DFT results

According to HSE12s, W$_{2}$CuCS$_{2}$ (space group P3m1, #156) has a calculated band gap of 0.00 eV. According to vdW-DF-cx, ordered AuAlS$_{0.5}$Te$_{0.5}$Se (space group C2, #5) has a calculated band gap of 1.15 eV. According to DFT (PBEsol), CuGaI$_{4}$ (space group I$\bar{4}$, #82) has a calculated band gap of 1.66 eV. According to hybrid DFT (HSE06), TaMoVCrC2 (space group P4mm) (-1% uniaxial strain along [110]) has a calculated band gap of 0.00 eV. According to DFT (r2SCAN), VPtGa (space group P6$_{3}$/mmc, #194) (remark: not the ground state; doubtful) has a calculated band gap of 0.00 eV. At the DFT (r2SCAN) level, BaLaO (space group P4/nmm, #129) shows a calculated band gap of 0.00 eV. According to CAM-B3LYP, SnTiO$_{3}$ (space group P2$_{1}$/m, #11) (in the PbTiO$_{3}$ lattice) has a calculated band gap of 6.24 eV. When unstrained SnTiO3 (R-3) is measured, the band gap is 1.82 eV (powder, diffuse reflectance). According to LMBJ, frankdicksonite (barium difluoride) (-1.6% (110) biaxial strain) has a calculated band gap of 9.98 eV. As measured, unstrained BaF2 (Fm-3m) has a band gap of 10.5 eV.